Calculated properties

CsRbLa2O4 (P-6m2, No. 187), (11-20) surface plane, film thickness 9.3 Å by SevenNet-l3i5 (machine-learned potential) => γ_surf 0.49 J/m^2
TaRuNiSi3 (Cm, No. 8) by mBEEF => density of states within about 0.4 eV of the Fermi energy 0.371 states/eV per atom
Fe2Co3Ni2 (R3m, No. 160), (11-20) surface plane, film thickness 6.2 Å by r²SCAN+rVV10 (remark: doubtful: it includes the strain energy of another functional's geometry) => γ_surf 2.76 J/m^2
GaAl3PAs3 (P3m1, No. 156), neutral Ga vacancy (VGa), simulation box of 32 atoms by DFT-LDA (remark: doubtful) => net magnetic moment of the simulation cell (spin only) 1.065 μ_B
triclinic CuWO4 by r²SCAN (remark: not the ground state) => density of states within about 0.4 eV of the Fermi energy 0.032 states/eV per atom, spin polarization near the Fermi level -37.42 %, maximum atom-resolved spin moment 0.681 μ_B [experimental value: ordered moment = 0.67 μB (for Cu)]
MgMoN2 (P63/mmc, No. 194), (11-20) surface plane, film thickness 4.3 Å by HSE => EA 3.65 eV
B2 PdAl (Pm-3m, No. 221), Mg substituting for Pd (MgPd), site fraction 1/16 by r²SCAN+D3(BJ)-ATM+SOC => density of states within about 0.4 eV of the Fermi energy 0.305 states/eV per atom
TiPtGe2 (Pmc21), (010) surface, 12.9 Å film by PET-OMat-S (machine-learned potential) => γ_surf 1.22 J/m^2
YZr5In6 (Immm, No. 71), (001) surface plane, film thickness 13.4 Å by GGA-PBEsol => density of states within about 0.2 eV of the Fermi energy 0.865 states/eV per atom
GdAl, slab model of the (110) surface, approximately 8 Å thick, with In on the outermost Al sites by DFT-LDA => computed band-gap energy 0.00 eV
Si4CSn2Ge (P-4m2, No. 115) by rMS-RPBEl => density of states within about 0.4 eV of the Fermi energy 0.210 states/eV per atom
Ca3Pd2In3Ge (P-62m) by r²SCAN+D3(BJ)-ATM (remark: doubtful) => density of states within about 0.2 eV of the Fermi energy 0.353 states/eV per atom
Sc3RhNi2Sn3, slab model of the (10-10) surface, about 13 Å thick, orientation given in the ordered crystal's axes, with hafnium in place of the outermost scandium by optB88-vdW => work function Φ 4.38 eV
SiC (C2, No. 5), Ge substituting for Si (GeSi) (site 2 of 3), site fraction 1/15 by MACE-MPA-0 (machine-learned potential) => substitutional energy 0.59 eV
GaAl2BAs4 (Pmm2), neutral B vacancy, 64-atom cell by HSE => computed maximum bandgap in the neighbourhood of the Fermi energy 1.053 eV, computed E_LUMO − E_HOMO 0.000 eV
Bi2AsTe (R-3m, No. 166), (10-10) surface plane, film thickness 7.8 Å by r²SCAN => γ_surf 0.30 J/m^2